Within GGA-PBEsol, tetragonal O2Zr is found to have a volume of 11.1 Å3/atom. As measured, O2Zr (P42/nmc) has a volume of 11.16 Å³/atom (diffraction).

Within AM05, B2 NiTi is found to have a volume of 13.1 Å3/atom. As measured, NiTi (P21/m) has a volume of 13.73 Å³/atom (diffraction).

Within RPBE, LiO8W2Yb in #13 is found to have a volume of 13.0 Å3/atom. Experimentally, it has a volume of 11.82 Å³/atom (diffraction).

antifluorite Na2S was studied in PET-MAD (a learned potential that was trained on r2SCAN), at its own relaxed structure and not DFT's, where its volume equals 23.0 Å3/atom. In the lab, it shows a volume of 23.39 Å³/atom (diffraction).

NbNi3 in #59 was studied in MACE-MPA-0 (a learned potential that was trained on PBE), at its own relaxed structure and not DFT's, where its volume equals 12.5 Å3/atom. In experiments on NbNi3 (Pmmn), the volume is 12.44 Å³/atom (diffraction).

Within HSEsol, monoclinic GeP in C2/m is found to have a volume of 21.4 Å3/atom. When it is measured, the volume is 20.75 Å³/atom (90 K, diffraction).

Within GGA-PBEsol, Ta3N5 in Cmcm is found to have a volume of 12.7 Å3/atom. As measured, it has a volume of 12.73 Å³/atom (diffraction).

Within revPBE, CsCl-type RuSc is found to have a volume of 16.9 Å3/atom. Experiment gives RuSc (Pm-3m) a volume of 16.43 Å³/atom (diffraction).

Within revPBE+D3, B6Nd in #221 is found to have a volume of 9.8 Å3/atom. In experiments on it, the volume is 10.05 Å³/atom (diffraction).

chalcopyrite AgInTe2 was studied in GGA-PBEsol, where its volume equals 33.0 Å3/atom. When it is measured, the volume is 33.02 Å³/atom (diffraction).

Within GGA-PBEsol, HfMo2 in #227 is found to have a volume of 17.5 Å3/atom. Measurements on HfMo2 (Fd-3m) find a volume of 17.90 Å³/atom (diffraction).

Within LDA, polydymite (Ni3S4) is found to have a volume of 14.0 Å3/atom. When it is measured, the volume is 15.10 Å³/atom (diffraction).

Within PBE+D3, ISbSe in #62 is found to have a volume of 30.8 Å3/atom. As measured, it has a volume of 31.15 Å³/atom (diffraction).

Cs in #229 was studied in PBE0, where its volume equals 122.1 Å3/atom. Experiment gives Cs (Im-3m) a volume of 111.66 Å³/atom (78 K, diffraction).

zinc blende BeS was studied in vdW-DF2, where its volume equals 15.0 Å3/atom.

Within revTPSS, AlCl3 in #12 (remark: it relaxed far from the starting structure) is found to have a volume of 28.5 Å3/atom. In experiments on it, the volume is 22.09 Å³/atom (diffraction).

Na2S6Sn2Zn in #43 was studied in vdW-DF3-opt2, where its volume equals 25.2 Å3/atom. As measured, it has a volume of 25.28 Å³/atom (293 K, diffraction).

Within r2SCAN+D3, montebrasite (AlHLiO5P) is found to have a volume of 8.8 Å3/atom. In experiments on it, the volume is 8.90 Å³/atom (diffraction).

Within AM05, cubic CaCl3Cs is found to have a volume of 31.8 Å3/atom.

Within rVV10, Cs2HgCl4 in Pnma is found to have a volume of 34.7 Å3/atom. Experimentally, Cs2HgCl4 (Pnma) has a volume of 35.38 Å³/atom (diffraction).

Sc5Si3 in #193 was studied in RPBE, where its volume equals 20.2 Å3/atom.

Within r2SCAN+D4, double perovskite Ba2MgO6W in #225 is found to have a volume of 13.2 Å3/atom. Measurements on Ba2MgO6W (Fm-3m) find a volume of 13.32 Å³/atom (diffraction).

As2Br3Cd4 in #205 was studied in rev-vdW-DF2, where its volume equals 28.6 Å3/atom. Experiment gives it a volume of 27.95 Å³/atom (150 K, diffraction).

B6Ce in #221 was studied in HSEsol, where its volume equals 9.9 Å3/atom. Experimentally, B6Ce (Pm-3m) has a volume of 10.14 Å³/atom (298 K, diffraction).

Within HSE, anti-CdCl2-type CY2 is found to have a volume of 23.0 Å3/atom. Measurements on it find a volume of 22.71 Å³/atom (diffraction).

orthorhombic Ag2O4S in #70 was studied in vdW-DF2, where its volume equals 15.1 Å3/atom. Measurements on it find a volume of 13.40 Å³/atom (diffraction).

BaB6 in Pm-3m was studied in vdW-DF2, where its volume equals 11.4 Å3/atom. When BaB6 (Pm-3m) is measured, the volume is 11.11 Å³/atom (diffraction).

Within GGA-PBEsol, BaGd2O5Zn in #62 is found to have a volume of 14.0 Å3/atom. In the lab, it shows a volume of 14.34 Å³/atom (diffraction).

Within BEEF-vdW, Ga4Se7Sn in #7 is found to have a volume of 28.7 Å3/atom. As measured, it has a volume of 26.25 Å³/atom (293 K, diffraction).

Within r²SCAN, L12 PdAu3 in Pm-3m is found to have a volume of 16.9 Å3/atom.

B3KO9Zn4 in #13 was studied in vdW-DF-cx, where its volume equals 12.6 Å3/atom. Experiment gives it a volume of 12.70 Å³/atom (diffraction).

B6P in #166 was studied in r2SCAN+D3, where its volume equals 8.6 Å3/atom.